First-principles data

[PBE] HfMoN2 (P-6m2), +1% biaxial strain in the (0001) plane: V/N = 11 A^3/atom
[LDA] orthorhombic CdSnO3 (Pnma, No. 62): V/N = 12 A^3/atom
[PBEsol] CrMoN2 (P3m1), -0.5% biaxial strain in the (0001) plane: V/N = 9 A^3/atom
[PBEsol] monoclinic Zr4AlSiC2 (Pm, No. 6), external pressure of 20 GPa: V/N = 14 A^3/atom
[PBEsol] trigonal PbGeCSi (P3m1, No. 156), -3.6% (0001) biaxial strain: V/N = 19 A^3/atom
[GFN1-xTB (tight binding)] monoclinic CoNiSi4 (C2/m, No. 12): V/N = 14 A^3/atom
[MACE-MPA-0 (machine-learned potential)] zincblende GaSb (F-43m, No. 216): V/N = 30 A^3/atom
[PBEsol] monoclinic BiSbSe3 (C2, No. 5): V/N = 27 A^3/atom
[PET-MAD-S 1.6+D3(BJ) (machine-learned potential)] orthorhombic ordered Ta0.25Nb0.75Bi (Pmm2, No. 25), external pressure of 1.5 GPa: V/N = 22 A^3/atom
[r²SCAN] RuCo3NiSi10 (Cm), +1% uniaxial strain along [010]: V/N = 13 A^3/atom
[PBE] tetragonal Pb2SbCl (P4/mmm, No. 123): V/N = 33 A^3/atom
[PBE] monoclinic ordered NiGe0.25Si0.75 (Pm, No. 6): V/N = 13 A^3/atom
[PBEsol] Sc2InAlN4 (P2/m): V/N = 11 A^3/atom
[PET-OMAD-S (machine-learned potential)] tetragonal Y2Ti2O5Se2 (I4/mmm, No. 139), external pressure of 4 GPa: V/N = 15 A^3/atom
[PBE] TiSnS2Se2 (Cm), -2.4% uniaxial strain along [100]: V/N = 24 A^3/atom
[rev-vdW-DF2] tetragonal ZnCdGeO3 (P4mm, No. 99): V/N = 15 A^3/atom
[PET-OMat-S (machine-learned potential)] B2 CoAl, +1% (001) biaxial strain: V/N = 12 A^3/atom
[PBEsol] Sr2TiSnO6 (P4/mmm), +0.5% uniaxial strain along [100]: V/N = 13 A^3/atom
[r²SCAN] orthorhombic ordered In0.5Al0.5Bi (Amm2, No. 38): V/N = 28 A^3/atom
[WC] tetragonal ordered Zr0.5Hf0.5O2 (P-4m2, No. 115): V/N = 11 A^3/atom
[PBE] tetragonal LaYSc2O6 (P4/mmm, No. 123): V/N = 13 A^3/atom
[LDA] cubic BaCaTi2O6 (Fm-3m, No. 225): V/N = 12 A^3/atom
[SevenNet-l3i5 (machine-learned potential)] trigonal In2CoSn (P3m1, No. 156): V/N = 22 A^3/atom
[PBE] L10 PtZn (P4/mmm): V/N = 15 A^3/atom; vs observed: volume 14.40 Å³/atom (diffraction)